{"compound": "SnSiO4", "space_group": "P2", "system": "+1% biaxial strain in the (001) plane", "method": "PBE", "calculated band gap [eV]": 2.6}
{"compound": "ordered Na₀.₅Li₀.₅Cl", "space_group": "R3̄m", "method": "LAK", "volume [Å³/atom]": 19}
{"compound": "MgCu6Zn", "space_group": "P4/mmm", "system": "+0.8% biaxial strain in the (110) plane", "method": "r2SCAN+D4", "calculated band gap [eV]": 0.0}
{"compound": "MnFeNi2", "space_group": "Pmmm", "method": "LDA (VWN)", "net magnetic moment [μB/atom]": 0.0}
{"compound": "ordered WS₁.₂₅Se₀.₇₅", "space_group": "Pm", "system": "+3% (001) biaxial strain", "method": "r2SCAN+D3(BJ)", "longest distance from Se to its first shell of neighbours [Å]": 2.553, "strain normal to the (001) plane [%]": -1.158}
{"compound": "Pd5PbSn", "space_group": "R3m", "method": "PET-MAD-S 1.6 (machine-learned potential)", "volume [Å³/atom]": 18}
{"compound": "perovskite SrSnO₃", "space_group": "Pnma", "system": "under uniaxial strain of +2% in the [010] direction", "method": "revPBE+D3(BJ)", "mean electron effective mass [m_e]": 0.40}
{"compound": "ReCrO₄", "space_group": "Immm", "experiment": "ReCrO4 (C2/m): volume = 10.23 Å³/atom (diffraction)", "method": "MACE-MPA-0 (machine-learned potential)", "volume [Å³/atom]": 11}
{"compound": "BaCuAlH₆", "space_group": "F4̄3m", "method": "revTPSS", "remark": "doubtful: it includes the strain energy of another functional's geometry", "formation energy [eV/atom]": -0.1}
{"compound": "ordered Ge₀.₂₅Sn₀.₇₅O₂", "space_group": "P4̄m2", "method": "PW91", "calculated smallest direct gap [eV]": 1.397}
{"compound": "VSi₄C₅", "space_group": "Imm2", "system": "at the lattice parameters of NbSi₄C₅", "method": "r2SCAN", "net magnetic moment [μB/atom]": 0.1}
{"compound": "MgIn₂Se₄", "system": "2D sheet", "method": "PBEsol", "electron affinity [eV]": 4.5}